{"compound": "AlGeY", "space_group": "Cmcm, orthorhombic", "system": "(100) slab, 8.1 Å slab", "method": "LDA", "work function [eV]": 3.74}
{"compound": "alpha-GeSe", "space_group": "Pnma", "system": "sheet, 2 layers", "method": "LDA", "electron affinity [eV]": 3.83, "experiment": "GeSe (Pnma): electron affinity 4.27 eV (ionisation energy less the band gap)"}
{"compound": "AgAuCd₂Sb₂", "space_group": "R3m, rhombohedral", "system": "(11-20) slab, 4.7 Å slab", "method": "GGA-PBE", "surface energy [J/m2]": 0.27}
{"compound": "F₂Pb", "space_group": "P2₁2₁2₁, orthorhombic", "system": "(001) slab, 12.1 Å slab", "method": "HSEsol", "electron affinity [eV]": 2.03}
{"compound": "Cu2Al3", "space_group": "P-3m1", "system": "(0001) surface, 20.0 Å film", "method": "GGA-PBEsol", "density of states within about 0.2 eV of the Fermi level [states/eV per atom]": 0.302}
{"compound": "B₂GaP₃", "space_group": "P3m1, trigonal", "system": "germanium atom occupying a phosphorus lattice site (next to 1 B), 1 in every 12 substituted", "method": "GGA-PBEsol", "remark": "doubtful", "substitution energy [eV]": 1.20}
{"compound": "LaNi₂P₂", "space_group": "I4/mmm, tetragonal", "system": "sulfur atom occupying a phosphorus lattice site, with 5.56% sulfur", "method": "LDA", "density of states within about 0.4 eV of the Fermi level [states/eV per atom]": 0.574}
{"compound": "FeAl", "system": "(110) film, about 8 Å thick, with Ti for the outermost Al", "method": "RPBE", "net magnetic moment [μB/atom]": 0.34}
{"compound": "GaIn₅P₆", "space_group": "P3m1, trigonal", "system": "neutral gallium-on-indium antisite defect (site 3 of 5), vs. pure elements, 36 atoms/cell", "method": "GGA-PBE", "formation energy [eV]": -0.29}
{"compound": "AlSb", "space_group": "I-4m2", "system": "Sn substituting for Al, under -1.5% of biaxial strain in the (001) plane, 25% Sn", "method": "LDA", "remark": "doubtful", "lattice constant c [Å]": 6.511}
{"compound": "PdTi₂Zn", "space_group": "P4mm, tetragonal", "method": "PET-OMat-S (machine-learned potential)", "remark": "without LO-TO splitting", "highest zone-center phonon frequency [cm-1]": 290}
{"compound": "GeN₄Si₂", "space_group": "Cc, monoclinic", "system": "neutral germanium-on-silicon antisite defect (site 2 of 2), vs. pure elements, 28 atoms/cell", "method": "SevenNet-0 (machine-learned potential)", "formation energy [eV]": 2.21}
{"compound": "low quartz (O₂Si)", "system": "(0001) slab, 9.1 Å slab", "method": "LAK", "ionization energy [eV]": 8.76, "experiment": "O2Si (amorphous): ionisation energy 9.4 eV"}
{"compound": "Al₃GaN₄", "space_group": "Pm-3m, cubic", "system": "neutral nitrogen-on-aluminum antisite defect, supercell of 32 atoms", "method": "HSE06@PBE", "computed widest gap near the Fermi level [eV]": 2.405, "computed gap between filled and empty levels [eV]": 2.405, "experiment": "Al0.75Ga0.25N (alloy, wurtzite, P63mc): band gap 5.25 eV (film, 300 K, deep-UV photoluminescence)"}
{"compound": "Cd₂Hg₂SeTe₃", "space_group": "R3m, rhombohedral", "system": "(11-20) slab, 9.3 Å slab", "method": "PBE+D3(BJ)", "ionization energy [eV]": 5.16}
{"compound": "wurtzite ZnO", "space_group": "P63mc", "system": "(10-10) surface, 5.7 Å film", "method": "PBE+D4", "electron affinity [eV]": 4.58, "experiment": "electron affinity 4.6 eV ((10-10) face)"}
{"compound": "L12 PdAu3", "space_group": "Pm-3m", "system": "(111) surface, 9.3 Å film", "method": "GGA-PBE", "remark": "doubtful: it includes the strain energy of another functional's geometry", "surface energy [J/m2]": 0.81}
{"compound": "InGaAl2Se6", "space_group": "P1", "system": "Ti substituting for Al (site 1 of 2), 16.7% Ti", "method": "GGA-PBEsol", "computed widest gap near the Fermi level [eV]": 0.948, "computed gap between filled and empty levels [eV]": 0.088}
{"compound": "S₆Se₂Sn₃Ti", "space_group": "Cm, monoclinic", "system": "chlorine atom occupying a selenium lattice site (next to 2 Sn and 1 Ti), 1 in every 4 substituted", "method": "PET-MAD-S 1.6 (machine-learned potential)", "substitution energy [eV]": -1.28}
{"compound": "BC₈", "system": "atomically thin sheet, intermediate defect pair", "method": "GGA-PBE", "remark": "doubtful", "net spin moment of the cell [μB]": 0.222, "largest spin moment on one atom [μB]": 0.046, "interaction energy of the pair (negative for attraction) [eV]": 0.380}
{"compound": "BiGeSbSe₄", "space_group": "R3m, rhombohedral", "system": "neutral antimony vacancy, vs. pure elements, 28 atoms/cell", "method": "LDA", "remark": "doubtful: it includes the strain energy of another functional's geometry", "formation energy [eV]": 1.89}
{"compound": "SSe₃Sn₂", "space_group": "P3m1, trigonal", "system": "antimony atom occupying a tin lattice site (next to 6 Se), 1 in every 8 substituted", "method": "GGA-PBE", "remark": "doubtful: it includes the strain energy of another functional's geometry", "substitution energy [eV]": 0.64}
{"compound": "CaMgNi₄O₈", "space_group": "I-4, tetragonal", "method": "GGA-PBE", "remark": "doubtful: the gap is so narrow that the bands may be inverted", "mean electron effective mass [m_e]": 1.85}
{"compound": "C₅Ta₄W", "space_group": "I4/m, tetragonal", "system": "(100) slab, 3.5 Å slab", "method": "GGA-PBE", "work function [eV]": 4.10}
{"compound": "Ge₄Pd₇PtSi₄", "space_group": "Pm, monoclinic", "method": "GGA-PBEsol", "volume [Å³/atom]": 15.2}
{"compound": "MoO₁₂Re₂W", "space_group": "P4mm, tetragonal", "method": "GGA-PBEsol", "formation energy [eV/atom]": -1.89}
{"compound": "CuSSe", "space_group": "Pca2₁, orthorhombic", "system": "(100) slab, 12.0 Å slab", "method": "WC", "work function [eV]": 5.25}
{"compound": "Cd2SeTe", "space_group": "P3m1", "system": "Sb substituting for Te, 1 in 9", "method": "GGA-PBEsol", "remark": "doubtful", "net spin moment of the cell [μB]": 0.001, "largest spin moment on one atom [μB]": 0.000}
{"compound": "Sr", "space_group": "Im-3m", "system": "(001) surface, 11.7 Å film", "method": "LDA", "remark": "doubtful: it includes the strain energy of another functional's geometry", "surface energy [J/m2]": 0.43}
{"compound": "C₃Ta₂V", "space_group": "Immm, orthorhombic", "system": "(001) slab, 9.2 Å slab", "method": "GGA-PBEsol", "work function [eV]": 4.00}
{"compound": "LiMgVO4", "space_group": "Cmcm", "method": "GGA-PBEsol", "computed widest gap near the Fermi level [eV]": 3.357, "computed gap between filled and empty levels [eV]": 3.357, "experiment": "band gap 3.43 eV (powder, UV-Vis diffuse reflectance)"}
{"compound": "CoGeNiSi", "space_group": "P4mm, tetragonal", "system": "(110) slab, 8.9 Å slab", "method": "LDA", "mean distance to the nearest neighbour [Å]": 2.298, "distance between the film's outermost nuclei [Å]": 6.768, "shortest distance between two atoms [Å]": 2.206}